Calculated properties

Within r2SCAN, Rb4TeBr2 [R-3m] is found to have a total magnetic moment per atom of 0.00 μ_B/atom.
Within r²SCAN+U, monoclinic TiO [C2/m] (no spin) is found to have a ΔHf of -2.56 eV atom⁻¹. In experiments on TiO (C2/m), the formation enthalpy is -542.6 kJ/mol (298 K, Kubaschewski thermochemical tables).
Within r²SCAN+D4, (C₆H₄O₂)(Cl₂) [P1̄] is found to have a total magnetic moment per atom of 0.00 μ_B/atom.
Within r2SCAN, LiCoPdF6 [P-31c] is found to have a ΔHf of -2.17 eV atom⁻¹.